First-principles data

| formula | space group | case | method | calculated E_gap [eV] | observed |
|---|---|---|---|---|---|
| cubic silver oxide (111) | - | thickness t = 5.6 Å | LAK | 0.85 | bulk Ag2O (Pn-3m): band gap = 1.2 eV (approximate value) |
| 2H-WSSe | - | - | HSE06@PBE | 1.37 | WSSe (P3m1): optical gap = 1.9 eV (film, 1 layer, 0 K, photoluminescence) |
| PbSbO2Br | I4mm | (100) surface, 3.9 Å film | hybrid DFT (HSE06) | 3.49 | bulk PbSbO2Br (alloy, I4/mmm): band gap = 2.67 eV (UV/Vis diffuse reflectance) |
| In2Ga2As3P | Pm | - | PBE+D3 | 0.00 | - |